DFT results

| crystal | symmetry | system | experiment | theory | calculated energy gap [eV] |
|---|---|---|---|---|---|
| SnOSe | No. 198 | - | - | PBE | 0.00 |
| YSi2NbO8 | I-4m2 | - | - | PBE | 2.63 |
| Ge3Si5 | R3m | - | - | HSE06 | 1.13 |
| Mo5W2 | No. 12 | under an applied pressure of 5 GPa | - | PBEsol | 0.00 |
| ScZr2TaO8 | I-4 | - | - | LDA | 3.51 |
| Zr2GaBi | Amm2 | +4.5% shear strain between [001] and [010] | - | PBE | 0.00 |
| Cd2GeSiO6 | No. 146 | uniaxially strained by +2.4% along [0001] | - | LDA | 1.86 |
| selenium (Se) | No. 152 | - | Se (hexagonal selenium, P3121): band gap = 1.8 eV (quoted experimental value) | PBE | 0.29 |